First-principles data

Compound	Symmetry	Case	observed	Functional	Remark	Result
InAl₃P₂As₂	Pmm2	+3% biaxial strain in the (010) plane, other dimensions held	-	GGA-PBE	-	directional harmonic mean hole mass ⟨1/m_h*⟩⁻¹ 0.219 mₑ
ZrSi2GeO8	P-1	-	-	MACE-MPA-0 (machine-learned potential)	without LO-TO splitting	highest optical phonon frequency at Γ 835 1/cm
GdNiP	P6₃/mmc	-	-	PBE+U	-	lattice parameter along the a axis 3.904 Å; c lattice constant 7.921 Å
Ti₃Pb₂S₂	R3̄m	-	-	SevenNet-0 (machine-learned potential)	-	isotropic shear modulus μ (Hill approximation) 28.37 GPa; Young's modulus (Voigt–Reuss–Hill average) 74.92 GPa; elastic stiffness constant C11 101.1 GPa; elastic stiffness constant C12 53.50 GPa; elastic stiffness constant C13 43.25 GPa; elastic stiffness constant C33 148.3 GPa
ScB₃N₄	Imm2	-	-	PBE+D3(BJ)	-	density of states within about 0.2 eV of the Fermi energy 0.188 states/eV per atom
Pb₂HgH₆	I4/mmm	-	-	GGA-PBEsol	-	mass per unit volume 9.542 g/cc; mean nearest-neighbour distance 2.095 Å; lattice parameter along the a axis 4.208 Å; c lattice constant 12.21 Å; mean distance between the H site and its first-shell neighbors 2.332 Å
Nb₂Mo₂S₇Se	P3m1	-	-	PBE+D3(BJ)	-	mass per unit volume 5.174 g/cc; mean nearest-neighbour distance 2.443 Å; lattice parameter along the a axis 3.237 Å; c lattice constant 24.10 Å; average distance from the Nb site to its 6 nearest neighbors 2.478 Å
W	Im-3m	-	bulk modulus 311 GPa (293 K)	GGA-PBE	-	incompressibility 304 GPa
MnPtSb	F-43m	-	volume 19.86 Å³/atom (diffraction)	GGA-PBE	-	cell volume per atom 20 Å³/atom
VSiC₂	P3m1	-	-	GGA-PBE	-	cell volume per atom 11 Å³/atom
Mg₂GeSiN₄	P2₁	-1% biaxial strain in the (010) plane	-	GGA-PBEsol	-	cell volume per atom 11 Å³/atom
TiSn₂SiO₈	P3m1	-	-	rigid-ion Morse (force field)	-	cell volume per atom 24 Å³/atom
SrNbO₃	Imma	-	-	AM05	doubtful: it includes the strain energy of another functional's geometry	total energy with respect to the Pm3̄m structure -5.56 meV/atom
MgHgZnS₃	P3m1	-	-	DFT-LDA	-	theoretical band gap 0.9 eV
MoTaS₂Se₂	P6̄m2	-	-	GGA-PBE	-	DOS at E_F 0.464 states/eV per atom
GaP	R3̄m	+2.4% biaxial strain in the (0001) plane	unstrained GaP (zincblende, F-43m): density 4.13 g/cm³ (300 K)	GGA-PBEsol	-	lattice parameter along the a axis 3.920 Å; c lattice constant 18.93 Å; mass per unit volume 3.983 g/cc; mean nearest-neighbour distance 2.309 Å; d_min(P–first shell) 2.210 Å; longest P bond length in the first coordination shell 2.408 Å
SiO₂	Ima2	+1.6% biaxial strain in the (001) plane	SiO2 (amorphous): electron mass 0.5 m_e (film, tunnelling effective mass, thermally grown thin oxide, Fowler-Nordheim tunnelling)	GLLB-SC	-	average electron effective mass 0.66 mₑ
NaNdS₂	R3̄m	-0.5% biaxial strain in the (0001) plane	-	r2SCAN0+D4	-	largest atomic spin magnetic moment 2.988 μB
InBPSb	R3m	at 6 GPa	-	GGA-PBEsol	-	lowest Γ-point phonon frequency excluding acoustic modes (imaginary reported as negative) 55.07 1/cm
Cu₃GeO₄	Cm	at 6 GPa	-	rev-vdW-DF2	-	lattice parameter along the a axis 4.704 Å; b 4.004 Å; c lattice constant 8.831 Å; mass per unit volume 6.716 g/cc; mean nearest-neighbour distance 1.948 Å; d_min(Ge–first shell) 1.928 Å
TlSbO2	P4mm	-0.75% biaxial strain in the (001) plane	-	MACE-MPA-0+D3(BJ) (machine-learned potential)	-	cell volume per atom 20 Å³/atom
tetragonal Cu₂CdGeSe₄	-	-	-	GGA-PBEsol	-	cell volume per atom 23 Å³/atom
Fe2Co3Ni3	Pmmm	-	-	GGA-PBEsol	-	lattice parameter along the a axis 3.475 Å; b 3.510 Å; c lattice constant 6.927 Å; mass per unit volume 9.131 g/cc; mean nearest-neighbour distance 2.448 Å; d_min(Fe–first shell) 2.447 Å
ZnHgSeTe	R3m	on the lattice of CdHgSeTe	-	GGA-PBE	-	lowest Γ-point phonon frequency excluding acoustic modes (imaginary reported as negative) 32.94 1/cm